| Formula | Symmetry | Case | Method | Remark | Result | experiment |
|---|---|---|---|---|---|---|
| In | Cmcm | - | MS2 | doubtful | average vF 14.23 10⁵ m/s | - |
| wurtzite ZnTe | - | ε_biax = +2.4% in the (10-10) plane, all other strains zero | DD-r2SCANH | - | calculated bandgap energy 2.2 eV | ZnTe (P63mc): band gap 2.3 eV (nanostructure, micro-photoluminescence of single nanowires at room temperature) |
| Cd3HgZn2Te5Se | Cm | - | Stillinger-Weber (force field) | - | compression modulus 48 GPa | - |
| LaHgHfBi3 | P2_1/m | - | PBEsol | without LO-TO splitting | highest-frequency Γ mode without LO–TO splitting 138 1/cm | - |
| MoW3Te8 | P-6m2 | - | rVV10 | without LO-TO splitting | highest-frequency Γ mode without LO–TO splitting 258 1/cm | - |
| WMoRh2 | Cmmm | - | MS2 | - | formation energy -0.2 eV per atom | - |
| GaAl3N4 | Cm | - | PET-OMAD-S (machine-learned potential) | - | atomic volume 11 Å³/atom | - |
| AuMnO2 | C2/m | same cell size and shape as AgMnO2 | SCAN | - | largest atomic spin magnetic moment 3.717 μ_B | - |
| SnGe3C4 | Amm2 | - | PBEsol | - | static dielectric constant κ 12 | - |
| MoRuIrO6 | P3m1 | - | PET-OMat-S (machine-learned potential) | without LO-TO splitting | highest-frequency Γ mode without LO–TO splitting 595 1/cm | - |
| CoSiP2 | C2 | - | MACE-MPA-0 (machine-learned potential) | - | max. Γ phonon freq. (computed cell) 374.6 1/cm | - |
| Lu2O2Te | P-3m1 | +1% biaxial strain in the (10-10) plane | PBEsol | without LO-TO splitting | highest-frequency Γ mode without LO–TO splitting 457 1/cm | - |